DFT-PBEsol predicts that cadmium mercury sulfide (CdHgS2) [P-4m2, no. 115] (superlattice, 3/3 stacking) has a volume of 25.0 Å³ per atom.
HISS gives barium strontium platinum germanide (BaSrPt2Ge6) [Amm2, no. 38] a volume of 20.8 Å³ per atom.
TM predicts that tiemannite (mercury selenide) has a volume of 29.3 Å³ per atom. When HgSe (F-43m) is measured, the volume is 28.15 Å³/atom (diffraction).
DFT-PBEsol gives In4NAs2Bi [R3m, no. 160] a volume of 26.8 Å³ per atom.